First-principles data

Formula, Space group, Case, Theory, Remark, Result, expt.
GaN, P63/mmc, -, DFT (PBE), -, mean electronic relative permittivity 8.713; long-wavelength refractive index (mean over directions) 2.952, "GaN (P63mc): electronic permittivity 5.47; GaN (wurtzite, P63mc): refractive index 2.29 (at 1240 nm)"
PbSi11, P3m1, -, MACE-MPA-0 (machine-learned potential), -, volume 21.9 Å³/atom, -
BaSrZr2O6, "Amm2, no. 38", "+3.6% biaxial strain in the (001) plane, other dimensions held", r2SCAN meta-GGA, -, mean electron effective mass 0.63 m_e, -
Ga2NP, "Pm, no. 6", -2% biaxial strain in the (100) plane, DFT (PBEsol), -, "energy relative to the unstrained cell 8.987 meV/atom; mean in-plane stress, positive in tension -4.758 GPa", -
Pb2LaIrO6, "R-3, no. 148", -, MACE-MPA-0 (machine-learned potential), -, formation energy -1.71 eV/atom, -
Pt2PdNiSi4, "Pm, no. 6", -, PET-OMat-S (machine-learned potential), without LO-TO splitting, highest zone-center phonon frequency 418 cm-1, -
MgZnTe2, P3m1, -, PET-OMat-S+D3(BJ) (machine-learned potential), -, volume 30.6 Å³/atom, -
ordered Hf0.75Zr0.25O2, "Cmmm, no. 65", -, r2SCAN meta-GGA, doubtful, hole mass (harmonic mean over directions) 0.710 m_e, -
SbO2, "P42/mnm, no. 136", on the lattice of BiO2, r2SCAN meta-GGA, -, mean distance to the nearest neighbour 2.233 Å; mean distance from the Sb site to its 6 nearest neighbours 2.239 Å, -
rutile VO2, "P42/mnm, no. 136", spins ferromagnetic, DFT (PBE), -, volume 10.0 Å³/atom, VO2 (P42/mnm): volume 9.77 Å³/atom (diffraction)
WTe2, R3m, -, HSEsol, -, computed smallest direct gap 1.472 eV, -
K3TaNb2O9, "P4/mmm, no. 123", -, DFT (PBEsol), without LO-TO splitting, highest zone-center phonon frequency 818 cm-1, -
Zn3Al2Ge3N8, "Pm, no. 6", -, DFT (PBEsol), -, lattice constant a 5.570 Å; lattice constant b 3.164 Å; lattice constant c 10.42 Å; density 5.248 g/cm³; mean distance to the nearest neighbour 1.854 Å; β of the conventional cell 90.22 °, -
TaNb3V2C6, "C2/m, no. 12", +1.6% uniaxial strain along [010], PET-MAD-S 1.6 (machine-learned potential), -, volume 10.6 Å³/atom, -
HfTi2VO8, "Cm, no. 8", "+3% biaxial strain in the (001) plane, other dimensions held", DFT (PBE), doubtful, energy relative to the unstrained cell 23.59 meV/atom, -
ZrSnS2Se2, -, "sheet, +1% biaxial strain in its plane", DFT (PBE), doubtful: the gap is so narrow that the bands may be crossed or inverted, computed band gap 0.10 eV, -